Calculated properties

Li6O2ClBr in P4/mmm, No. 123, under uniaxial strain of +1.2% in the [001] direction
functional: MACE-MPA-0 (machine-learned potential)
mean atomic volume: 12.5 Å³ per atom

In2NP in P3m1
functional: GGA-PBEsol
mean atomic volume: 20.0 Å³ per atom

InB3N4 in Imm2, No. 44, pressure: 3 GPa
functional: r²SCAN+rVV10
mean atomic volume: 10.5 Å³ per atom

calcium difluoride in Pnma, No. 62
functional: r²SCAN
mean atomic volume: 12.3 Å³ per atom
expt.: CaF2 (Fm-3m): volume = 13.59 Å³/atom (diffraction)

Ba2SnTiO6 in P4mm
functional: SevenNet-l3i5+D3(BJ) (machine-learned potential)
mean atomic volume: 13.8 Å³ per atom

Na4SeSO8 in F222, No. 22, under uniaxial strain of -1.2% in the [100] direction
functional: GGA-PBEsol
mean atomic volume: 13.3 Å³ per atom

NbCo2 in P-3m1
functional: MACE-MPA-0 (machine-learned potential)
mean atomic volume: 13.7 Å³ per atom
expt.: NbCo2 (Fd-3m): volume = 12.95 Å³/atom (diffraction)

AlCu in R-3m, +1.2% uniaxial strain along [0001]
functional: PW91
mean atomic volume: 13.7 Å³ per atom
expt.: unstrained AlCu (C2/m): volume = 14.03 Å³/atom (diffraction)

SnCO4 in Cc
functional: RPBE
remark: doubtful: it relaxed to a cell whose proportions differ from the given one's by over 8%
mean atomic volume: 13.5 Å³ per atom

stannic sulfide in Fd-3m, No. 227
functional: GGA-PBE
mean atomic volume: 24.8 Å³ per atom

HfWSi2 in Pmmm, at 3 GPa
functional: PET-OMat-S (machine-learned potential)
mean atomic volume: 15.7 Å³ per atom

ZnSnPAs in I212121, No. 24, -1% (001) biaxial strain
functional: GGA-PBE
mean atomic volume: 24.5 Å³ per atom